Simulation summary

DFT (r2SCAN) run on MgAgP [P4/nmm] finished: volume = 18 Å³ per atom
optB88-vdW run on LaRh2PtB [P4/mmm] finished: volume = 16 Å³ per atom
optB88-vdW run on Na2SnGeTe4 [Fmm2] finished: volume = 37 Å³ per atom
PET-OMat-S (machine-learned potential) run on MnGa [Cmcm] finished: volume = 14 Å³ per atom
rVV10 run on Pt5S3Se5Te2 [P3m1], under biaxial strain of -2% in the (0001) plane finished: volume = 22 Å³ per atom
optB88-vdW run on TiSn3S3Se5 [P3m1], ε_[1-100] = +0.8%, uniaxial finished: volume = 25 Å³ per atom
SevenNet-0 (machine-learned potential) run on hR24-tungsten triboride [R-3m] finished: volume = 9 Å³ per atom
DFT (PBEsol) run on CsK2TlCl4 [P2/m], under biaxial strain of +2.4% in the (001) plane finished: volume = 34 Å³ per atom
N12 run on layered perovskite LiLaTiO4 finished: volume = 12 Å³ per atom; vs experimental value: volume 12.28 Å³/atom (diffraction)
DFT (PBEsol) run on In4Al2NSb5 [Pm] finished: volume = 29 Å³ per atom
hybrid DFT (HSE06) run on Y2AgF8 [C2/m] finished: volume = 15 Å³ per atom
LAK run on Ti2ZnSb3 [P-4m2] finished: volume = 21 Å³ per atom
DFT (PBEsol) run on Ba2CaSeO6 [Fm-3m] finished: volume = 14 Å³ per atom
hybrid DFT (HSE06) run on Nb2Mn3Sn [R-3m] (remark: doubtful) finished: volume = 18 Å³ per atom
r2SCAN+rVV10 run on MoNi [P4/nmm] finished: volume = 13 Å³ per atom
DFT (r2SCAN) run on ordered Sn0.5Si1.5C3 [Cm], under 10 GPa pressure finished: volume = 10 Å³ per atom
DFT (PBEsol) run on SnPb3Ge8 [Cm] finished: volume = 28 Å³ per atom
SOGGA11 run on KAlSnO4 [I-4] finished: volume = 20 Å³ per atom
hybrid DFT (HSE06) run on MgCu2SiSeTe3 [Cm], under biaxial strain of +2.25% in the (001) plane finished: volume = 27 Å³ per atom
DFT-LDA run on MgSnO2 [I4mm], under biaxial strain of -0.5% in the (100) plane finished: volume = 16 Å³ per atom
r2SCAN+D3(BJ) run on Sc4O4I3Br [Cm] finished: volume = 22 Å³ per atom
optB88-vdW run on WMo2Se2Te4 [P3m1], under biaxial strain of -1% in the (0001) plane finished: volume = 25 Å³ per atom
SOGGA run on W2CuPt [P4/mmm] finished: volume = 14 Å³ per atom
hybrid DFT (HSE06) run on Y2SeH4 [R-3m] finished: volume = 12 Å³ per atom
PET-OMAD-S (machine-learned potential) run on Ca6S5Se [C2/m], under 6 GPa pressure finished: volume = 21 Å³ per atom
SG4 run on TaAu [Cmme] finished: volume = 17 Å³ per atom
DFT (r2SCAN) run on PdAuZn [Cm], under biaxial strain of -2.25% in the (001) plane finished: volume = 15 Å³ per atom
hybrid DFT (HSE06) run on TiMnPt2 [I4/mmm] finished: volume = 15 Å³ per atom
PET-MAD-S 1.6 (machine-learned potential) run on Cu4AlSn [F-43m] finished: volume = 14 Å³ per atom
PBEsol+D4 run on aluminum arsenide (AlAs) finished: volume = 22 Å³ per atom; vs experimental value: volume 22.67 Å³/atom (diffraction)
DFT (PBEsol) run on AlB4N5 [I-4m2], under 7.5 GPa pressure finished: volume = 7 Å³ per atom
PET-OMat-S (machine-learned potential) run on TiGaSi [Cmcm], under 3 GPa pressure finished: volume = 15 Å³ per atom